DFT (r2SCAN) run on Ba4In2Te3Se5 in P1, No. 1 finished: volume = 34.7 Å³/atom
LDA (VWN) run on Hf2ZrPt3Al3 in Amm2, No. 38 (remark: doubtful: it includes the strain energy of another functional's geometry) finished: enthalpy of mixing ΔH_mix from the P-62m end members HfPtAl and ZrPtAl = 0.131 meV atom⁻¹
SCAN+rVV10 run on MnAlSi in Pnma, (010) surface, 9.1 Å film finished: computed electronic band gap = 0.00 eV
DFT-LDA run on Sc2Te3 in C2/m, No. 12, neutral scandium interstitial (Sc_i), tellurium-rich, 30 atoms/cell (remark: doubtful: it includes the strain energy of another functional's geometry) finished: E_f = 1.43 eV
DFT (r2SCAN) run on Y3NiZn2Al3 in P-62m, No. 189, (10-10) facet, film 12.0 angstroms in thickness finished: mean nearest-neighbour distance = 2.683 Å, extent of the slab's atomic coordinates along the surface normal = 10.68 Å, separation of the closest pair of atoms = 2.593 Å
hybrid DFT (HSE06) run on RbK4F5 in C2/m, No. 12, (100) facet, film 11.0 angstroms in thickness finished: specific surface energy = 0.55 J m⁻²
hybrid DFT (HSE06) run on Li2CdSiTeSe3 in Cm, No. 8 finished: D_calc = 4.237 g cm⁻³, mean nearest-neighbour distance = 2.421 Å, a-axis length = 8.378 Å, b lattice parameter = 8.220 Å, c-axis lattice parameter = 7.169 Å, lattice angle β of the conventional cell = 124.5 °
vdW-DF3-opt1 run on Se in Pm-3m finished: volume = 22.1 Å³/atom [measured: Se (P21/c): volume 29.81 Å³/atom (299 K, diffraction)]
DFT (PBEsol) run on Mn3Ga4 in R-3m, (10-11) surface, 10.6 Å film finished: specific surface energy = 1.65 J m⁻²
MEAM (force field) run on Fe3Co2Ni in P3m1, No. 156, (11-20) facet, film 4.9 angstroms in thickness (remark: not the ground state) finished: specific surface energy = 2.21 J m⁻²
DFT (PBEsol) run on Sr2SiF8 in C2/m, No. 12 finished: volume = 14.1 Å³/atom
DFT (PBEsol) run on CsSc2F7 in Cmmm, No. 65, neutral fluorine vacancy defect (VF) (site 2 of 3), 30-atom cell, μ_i = μ_i(pure element) finished: E_f = 6.56 eV